{"compound": "Y2VAsO8", "space_group": "#119", "system": "(100) surface plane, film 7.1 angstroms in thickness", "method": "EV93", "conduction band minimum below the vacuum level [eV]": 3.2}
{"compound": "Ba2PdSn6", "space_group": "P-3m1", "system": "(10-10) surface, 17.8 Å film", "method": "r²SCAN", "work function [eV]": 3.0}
{"compound": "MgF2 (magnesium fluoride)", "system": "(110)-oriented film, with a thickness of about 10 Å", "method": "TASK", "ionisation energy [eV]": 9.2}
{"compound": "Ca2AlSi", "space_group": "#38", "system": "(010) surface plane, film 11.1 angstroms in thickness", "method": "HSE06", "electronic DOS in a window of about ±0.2 eV centered on the Fermi energy [states/eV per atom]": 0.295}
{"compound": "RuPt3", "system": "(110)-oriented film, film thickness ~10 Å, {100}-oriented with respect to the parent cubic axes", "method": "HSE06", "calculated energy gap [eV]": 0.0}
{"compound": "Cs4Pd2Te3Se", "space_group": "Pm", "method": "MACE-MPA-0 (machine-learned potential)", "G_VRH [GPa]": 5.73, "modulus of elasticity (Hill average) [GPa]": 15.64, "highest Γ-point phonon frequency of the simulation cell [1/cm]": 177.8, "Poisson's ratio from the Hill-averaged bulk and shear moduli": 0.365, "longitudinal sound velocity vl (polycrystalline) [km/s]": 2.264, "polycrystalline shear wave velocity [km/s]": 1.045}
{"compound": "tetragonal diiron boride", "space_group": "#140", "method": "r²SCAN", "electronic DOS in a window of about ±0.4 eV centered on the Fermi energy [states/eV per atom]": 0.460, "spin polarization around the Fermi energy [%]": -44.67, "largest local spin magnetic moment μ_spin [μ_B]": 2.491, "lab value": "ordered moment = 1.9 μB (tetragonal CuAl2-type, for Fe)"}
{"compound": "AgCu2GaS4", "space_group": "#31", "system": "(010) surface plane, film 12.7 angstroms in thickness", "method": "LDA", "remark": "doubtful: it includes the strain energy of another functional's geometry", "surface formation energy [J/m^2]": 0.7}
{"compound": "ScHfN2", "space_group": "#166", "system": "neutral hafnium on the scandium site, 28-atom host supercell, chemical potentials taken from the elemental phases", "method": "PET-MAD-S 1.6 (machine-learned potential)", "E_f [eV]": 0.8}
{"compound": "Ag3Cu", "space_group": "P4/nmm", "system": "Au substituting for Cu, 12.5% Au", "method": "WC", "electronic DOS in a window of about ±0.4 eV centered on the Fermi energy [states/eV per atom]": 0.292}
{"compound": "Nb2Sn3S6Se4", "space_group": "#1", "system": "tantalum atom occupying a tin lattice site (next to 4 S and 2 Se), sublattice concentration 1/6", "method": "r2SCAN+D3(BJ)", "unit-cell edge length a [Å]": 3.629, "lattice constant b [Å]": 5.938, "c-axis length [Å]": 16.52, "⟨d⟩ from the doped site to its 6 NNs [Å]": 2.510, "relative change in mean atomic volume [%]": -1.119}
{"compound": "NbO2 (niobium dioxide)", "space_group": "#14", "system": "(001) surface plane, film 10.1 angstroms in thickness", "method": "r²SCAN", "ionisation energy [eV]": 4.8}
{"compound": "ZnInNO", "space_group": "Pca21", "method": "HSE06", "calculated minimum direct band gap [eV]": 1.349}
{"compound": "ferroelectric LiNbO3", "space_group": "R3c", "system": "Ta substituting for Li, 1 in 14", "method": "r²SCAN", "unit-cell edge length a [Å]": 5.164, "c-axis length [Å]": 13.97, "⟨d⟩ from the doped site to its 6 NNs [Å]": 1.998, "relative change in mean atomic volume [%]": 1.644}
{"compound": "Cs2BaI4", "space_group": "C2/m", "system": "(010) surface, 12.7 Å film", "method": "r²SCAN", "average nearest-neighbour interatomic distance [Å]": 3.519, "height difference between the highest and lowest nuclei in the film [Å]": 10.80, "shortest interatomic distance [Å]": 3.313}
{"compound": "Y2SSe2", "space_group": "#63", "system": "neutral yttrium vacancy (6-fold site), 30-atom host supercell, chemical potentials taken from the elemental phases", "method": "HSE06", "remark": "doubtful: it includes the strain energy of another functional's geometry", "E_f [eV]": 7.6}